IrAl₈ (space group I4/mmm, tetragonal) (under 10 GPa) was studied in HSE06, where its volume per atom equals 14.3 Å^3/atom.
Within PET-OMat-S (machine-learned potential), Ni₃Sn₂Sb (space group P4/mmm, tetragonal) is found to have a volume per atom of 16.7 Å^3/atom.
Within PET-OMAD-S (machine-learned potential), Ag₉Al₅Ga (space group R3, rhombohedral) is found to have a volume per atom of 17.6 Å^3/atom.
ZnPb4SSe4 (space group I4/m) was studied in PET-MAD-S 1.6 (machine-learned potential), where its volume per atom equals 27.0 Å^3/atom.
Al₇P₂As₄Sb (space group R3m, rhombohedral) (under 4 GPa) was studied in r²SCAN, where its volume per atom equals 22.0 Å^3/atom.
AgFe₂SbTe₄ (space group Aem2, orthorhombic) was studied in SevenNet-0 (machine-learned potential), where its volume per atom equals 31.3 Å^3/atom.
Within PET-OMAD-S (machine-learned potential), Sr2SnAs2 (space group Immm) is found to have a volume per atom of 26.8 Å^3/atom.
Within PBEsol, Pb₃O₄ (space group Pbam, orthorhombic) (under uniaxial strain of +1% in the [100] direction) is found to have a volume per atom of 16.7 Å^3/atom. In experiments on unstrained Pb3O4 (P42/mbc), the volume is 18.20 Å³/atom (293 K, diffraction).
MgZnSn2O6 (space group R3) was studied in r²SCAN, where its volume per atom equals 11.2 Å^3/atom.
Sc₂InGaO₆ (space group R3, rhombohedral) (under uniaxial strain of +1.5% in the [112̄0] direction) was studied in MACE-MPA-0 (machine-learned potential), where its volume per atom equals 11.9 Å^3/atom.
CaHfCl₆ (space group R3̄, rhombohedral) was studied in PET-OMat-S (machine-learned potential), where its volume per atom equals 28.6 Å^3/atom.
MgHf4N5 (space group Immm) was studied in HISS, where its volume per atom equals 11.3 Å^3/atom.
Ba₂CdS₃ (space group P3̄m1, trigonal) was studied in PBEsol, where its volume per atom equals 27.1 Å^3/atom. Experiment gives Ba2CdS3 (Pnma) a volume of 27.77 Å³/atom (diffraction).
NaLiSn₄Cl₁₀ (space group I422, tetragonal) (under 4 GPa) was studied in r²SCAN, where its volume per atom equals 22.6 Å^3/atom.
In₂Ga₂P₃As (space group Pm, monoclinic) (+0.75% (001) biaxial strain) was studied in r²SCAN, where its volume per atom equals 23.8 Å^3/atom.
Within PET-OMat-S+D3(BJ) (machine-learned potential), CSe₂ (space group Pa3̄, cubic) (under 1 GPa) is found to have a volume per atom of 26.8 Å^3/atom.
HfZr₂S₃Se₃ (space group Cm, monoclinic) (-0.8% (001) biaxial strain) was studied in rev-vdW-DF2, where its volume per atom equals 23.4 Å^3/atom.
ZnSe (space group I-43m) was studied in PET-MAD-S 1.6 (machine-learned potential), where its volume per atom equals 28.9 Å^3/atom. In the lab, ZnSe (F-43m) shows a volume of 22.55 Å³/atom (diffraction).
Within r²SCAN, Sr2Bi2O2Se3 (space group C2/m) is found to have a volume per atom of 24.8 Å^3/atom. In the lab, Sr2Bi2O2Se3 (P21/c) shows a volume of 24.33 Å³/atom (295 K, diffraction).
CdHgZn₂S₄ (space group I4̄2m, tetragonal) (under uniaxial strain of -1% in the [001] direction) was studied in PET-MAD-S 1.6 (machine-learned potential), where its volume per atom equals 22.4 Å^3/atom.
Within LDA, InGaP2 (space group P3m1) is found to have a volume per atom of 22.3 Å^3/atom.
C₁₀HgMn₂O₁₀ (space group P1̄, triclinic) (+1.5% (010) biaxial strain) was studied in rVV10, where its volume per atom equals 15.6 Å^3/atom. Experimentally, unstrained C10HgMn2O10 (P-1) has a volume of 16.19 Å³/atom (diffraction).
Sn₂Si₄C₅Ge (space group Pmm2, orthorhombic) (under 10 GPa) was studied in r²SCAN, where its volume per atom equals 12.7 Å^3/atom.
Pb₇SSe₄Te₂ (space group R3̄m, rhombohedral) was studied in PBEsol, where its volume per atom equals 29.3 Å^3/atom.